DFT (PBEsol) gives Ca2Pd2Mg (Immm) (on the lattice of Ca2Pd2Ag) a DOS near EF (about ±0.2 eV) of 0.425 states/eV per atom.
As measured, Ta (Im-3m) has a plasma energy of 7.2 eV (295 K, Drude fit). optB88-vdW predicts that alpha-tantalum has a DOS near EF (about ±0.2 eV) of 1.361 states/eV per atom, an average band velocity magnitude at EF of 5.972 10⁵ m/s, a directionally averaged bare plasma frequency of 8.969 eV and a ⟨ρλ⟩ (orientational average) of 4.171 10⁻¹⁶ Ω m².
PW91 predicts that AlB2-type yttrium diboride (P6/mmm) ([11-20] axis strained uniaxially by +1%) has a DOS near EF (about ±0.2 eV) of 0.318 states/eV per atom and an average band velocity magnitude at EF of 6.030 10⁵ m/s.
DFT (PBE) predicts that TiTaGe2 (P4mm) (in the TiMoGe2 lattice) has a DOS near EF (about ±0.2 eV) of 0.553 states/eV per atom and an average band velocity magnitude at EF of 5.483 10⁵ m/s.
r2SCAN+SOC gives TiTaMoAl5 (P4/mmm) a DOS near EF (about ±0.2 eV) of 0.525 states/eV per atom.
DFT (r2SCAN) gives cubic zirconium carbide a DOS near EF (about ±0.2 eV) of 0.132 states/eV per atom.
Experiment gives Ti (P63/mmc) at ambient pressure a plasma energy of 2.52 eV (Drude fit by eye to infrared optical constants). DFT (PBE) gives titanium (Fm-3m) (at 12 GPa) a DOS near EF (about ±0.2 eV) of 1.541 states/eV per atom, an average band velocity magnitude at EF of 3.805 10⁵ m/s, a directionally averaged bare plasma frequency of 6.403 eV and a ⟨ρλ⟩ (orientational average) of 4.965 10⁻¹⁶ Ω m².
DFT (PBEsol) predicts that WMoAgAl5 (P4/mmm) (remark: doubtful) has a DOS near EF (about ±0.2 eV) of 0.157 states/eV per atom.
DFT (PBEsol) gives LaRuSi3 (I4mm) a DOS near EF (about ±0.2 eV) of 0.366 states/eV per atom, a directionally averaged bare plasma frequency of 4.207 eV, a ħω_p,ab of 3.796 eV, a ħω_p,c of 4.926 eV, a ⟨ρλ⟩ (orientational average) of 16.70 10⁻¹⁶ Ω m² and an in-plane ρ0 × λ (⊥ c) of 20.46 10⁻¹⁶ Ω m².
DFT (r2SCAN) gives Li3In2 (R-3m) a DOS near EF (about ±0.2 eV) of 0.201 states/eV per atom.
DFT (PBE) gives rutile osmium dioxide a DOS near EF (about ±0.2 eV) of 0.447 states/eV per atom.
DFT (PBEsol) predicts that B2 ruthenium aluminide (Pm-3m) has a DOS near EF (about ±0.2 eV) of 0.778 states/eV per atom, an average band velocity magnitude at EF of 5.671 10⁵ m/s, a directionally averaged bare plasma frequency of 7.867 eV and a ⟨ρλ⟩ (orientational average) of 5.529 10⁻¹⁶ Ω m².
DFT (PBE) gives TaWTi2 (Fm-3m) a DOS near EF (about ±0.2 eV) of 1.763 states/eV per atom and an average band velocity magnitude at EF of 4.044 10⁵ m/s.
DFT (r2SCAN) predicts that CsCl-type TiRu (at 1.5 GPa) has a DOS near EF (about ±0.2 eV) of 0.225 states/eV per atom, an average band velocity magnitude at EF of 7.550 10⁵ m/s, a directionally averaged bare plasma frequency of 4.744 eV and a ⟨ρλ⟩ (orientational average) of 16.43 10⁻¹⁶ Ω m².
DFT (r2SCAN) gives ruthenium dioxide (P42/mnm) (+1.5% (001) biaxial strain) a DOS near EF (about ±0.2 eV) of 0.525 states/eV per atom, a strain energy of 6.240 meV per atom and an average of the two in-plane principal stresses (tension taken as positive) of 6.238 GPa.
DFT (PBE) gives MoSiC2 (P63mc) a DOS near EF (about ±0.2 eV) of 0.342 states/eV per atom.